* Mg1 O2 Zn1 (P-6m2, No. 187), at a pressure of 4.5 GPa: DFT-PBEsol (remark: without LO-TO splitting) top optical phonon 534 cm⁻¹
* B20 cobalt monosilicide: PET-OMat-S (machine-learned potential) (remark: without LO-TO splitting) top optical phonon 427 cm⁻¹ [experimental value: highest zone-centre phonon 423.4 cm⁻¹ (B20 cubic, single crystal, 40 K, inelastic neutron scattering)]
* CoPt2Ni (P4/mmm): DFT-PBEsol (remark: without LO-TO splitting) top optical phonon 242 cm⁻¹
* tellurium(IV) oxide (P2$_1$2$_1$2$_1$, No. 19): DFT-PBEsol (remark: without LO-TO splitting) top optical phonon 780 cm⁻¹ [experimental value: TeO2 (P43212): highest zone-centre phonon 786 cm⁻¹ (single crystal, 85 K, Raman scattering)]
* N4 Ti1 Y3 (Pm, No. 6): PET-OMAD-S (machine-learned potential) (remark: without LO-TO splitting) top optical phonon 588 cm⁻¹
* YZnGa2Al4 (P4/mmm): DFT-PBEsol (remark: without LO-TO splitting) top optical phonon 301 cm⁻¹
* Cu4 Zn5 (I4/mmm, No. 139), at a pressure of 4 GPa: DFT-r2SCAN (remark: without LO-TO splitting) top optical phonon 215 cm⁻¹
* Ru2 W1 Zn1 (Fm-3m, No. 225), at a pressure of 10 GPa: DFT-PBEsol (remark: without LO-TO splitting) top optical phonon 261 cm⁻¹
* PtS2Cl2 (C2/m), +1.6% uniaxial strain along [010]: r2SCAN+D3(BJ) (remark: without LO-TO splitting) top optical phonon 459 cm⁻¹
* C2 Nb3 Sb2 Ta1 (P3m1, No. 156): PET-OMat-S (machine-learned potential) (remark: without LO-TO splitting) top optical phonon 608 cm⁻¹
* Ag2 Cu1 Mg4 (R-3m, No. 166): SevenNet-0 (machine-learned potential) (remark: without LO-TO splitting) top optical phonon 224 cm⁻¹
* Cu2InGaS4 (I-4): DFT-PBEsol (remark: without LO-TO splitting) top optical phonon 339 cm⁻¹
* In7 N3 Sb4 (R3, No. 146), at a pressure of 2 GPa: PET-OMAD-S (machine-learned potential) (remark: without LO-TO splitting) top optical phonon 503 cm⁻¹
* SiC (P-6m2), -1% uniaxial strain along [11-20]: r2SCAN+rVV10 (remark: without LO-TO splitting) top optical phonon 1039 cm⁻¹ [experimental value: unstrained SiC (3-layer polytype, F-43m): highest zone-centre phonon 795 cm⁻¹ (Raman)]
* tricarbon disulfide (Cmce, No. 64), at a pressure of 0.5 GPa: DFT (LDA) (remark: doubtful: it relaxed to a cell whose proportions differ from the given one's by over 8%; without LO-TO splitting) top optical phonon 2167 cm⁻¹
* Ge2 In2 La1 (P-3m1, No. 164): MACE-MPA-0 (machine-learned potential) (remark: without LO-TO splitting) top optical phonon 168 cm⁻¹